Calculated properties

G0W0@r2SCAN, plus r2SCAN's shift by spin-orbit coupling gives Tl2S (R3) (on the r2SCAN+rVV10 structure) a theoretical band-gap energy of 1.43 eV. In the lab, Tl2S (R3) shows a band gap of 1.12 eV (anti-CdI2-type superstructure, optical absorption).

optB88-vdW predicts that cubic double perovskite Ba₂ZnWO₆ has a theoretical band-gap energy of 3.04 eV.

r2SCANh predicts that CsBa₂SnS₄Cl (P2₁/c) has a theoretical band-gap energy of 3.82 eV. As measured, CsBa2SnS4Cl (α, monoclinic) has a band gap of 2.6 eV.

PBEsol predicts that BaSm2CuO5 (Pnma) (remark: 4f levels left out) has a theoretical band-gap energy of 0.76 eV.

PBEsol with ACBN0's U's gives monoclinic WO₃ (P2₁/c) (geometry: r2SCAN) a theoretical band-gap energy of 2.81 eV. Measurements on it find a band gap of 2.6 eV (n-type).

revPBE gives La₄Ni₃O₁₀ (Cmce) a theoretical band-gap energy of 0.00 eV.

an optimally tuned hybrid with spin-orbit coupling predicts that La2ZrS5 (Pnma) (on the r2SCAN structure) has a theoretical band-gap energy of 2.02 eV.

G0W0@r2SCAN, plus r2SCAN's shift by spin-orbit coupling predicts that Cs₂MgGe₃Se₈ (P2₁2₁2₁) (geometry: r2SCAN-rVV10) has a theoretical band-gap energy of 3.06 eV. In the lab, Cs2MgGe3Se8 (P212121) shows a band gap of 2.04 eV (orthorhombic).

G0W0@r2SCAN predicts that B1 LiBr (geometry: r2SCAN) has a theoretical band-gap energy of 7.85 eV. In experiments on it, the band gap is 7.6 eV (NaCl structure).

LDA predicts that CdSb (Pbca) has a theoretical band-gap energy of 0.00 eV. When it is measured, the band gap is 0.5 eV.

HSE06 predicts that hexagonal Na3Sb (P63/mmc) (on the r2SCAN+rVV10 structure) has a theoretical band-gap energy of 1.02 eV. As measured, Na3Sb (P63/mmc) has a band gap of 1.1 eV (hexagonal, Na3As type, n-type).

r2SCANh predicts that BiTaO₄ (Pnna) has a theoretical band-gap energy of 4.37 eV. Experiment gives BiTaO4 (phase not stated) a band gap of 2.7 eV.

HSE06 predicts that rhombohedral CsGeCl3 (R3m) has a theoretical band-gap energy of 3.13 eV.

HSE06 predicts that K₃Cr₂P₃S₁₂ (P2₁/c) (geometry: r2SCAN-rVV10) has a theoretical band-gap energy of 3.12 eV.

HSE06 gives Na₃Sn₂ClF₆ (R3̄c) a theoretical band-gap energy of 4.37 eV. In the lab, it shows a band gap of 3.88 eV (UV-vis-NIR diffuse reflectance).

r2SCAN0 predicts that Ba₃V₂O₈ (R3̄m) (geometry: r2SCAN) has a theoretical band-gap energy of 6.46 eV. Experiment gives it an optical gap of 3.57 eV (powder, diffuse reflectance edge).

r2SCAN with its own U and V predicts that RbY(TeO₃)₂ (Pnma) (geometry: r2SCAN) has a theoretical band-gap energy of 3.50 eV.

LC-ωPBE gives SrZrO₃ (Pnma) (geometry: r2SCAN) a theoretical band-gap energy of 10.88 eV.

optB86b-vdW predicts that KYbSiS₄ (P2₁) has a theoretical band-gap energy of 0.00 eV. When KYbSiS4 (monoclinic) is measured, the band gap is 2.34 eV (single crystal).

rVV10 predicts that AlH₃ (R3̄c) has a theoretical band-gap energy of 2.16 eV. When AlH3 (R-3c) is measured, the optical gap is 3.72 eV (powder, UV-vis diffuse reflectance absorption edge).

PBEsol-1/2 predicts that α-CuSCN (geometry: r2SCAN) has a theoretical band-gap energy of 3.41 eV. In experiments on CuSCN (β, R3m), the optical gap is 3.6 eV (p-type, absorption edge at 345 nm, diffuse reflectance).

HSE06 predicts that zinc-blende CdTe (F-43m) (on the r2SCAN+rVV10 structure) has a theoretical band-gap energy of 1.57 eV. When it is measured, the band gap is 1.44 eV (298 K).

vdW-DF3-opt2 gives rhombohedral GeTe a theoretical band-gap energy of 0.53 eV. Experimentally, it has a band gap of 0.6 eV (distorted rock salt).

vdW-DF3-opt2 gives CrCl₂ (Pnnm) a theoretical band-gap energy of 0.77 eV.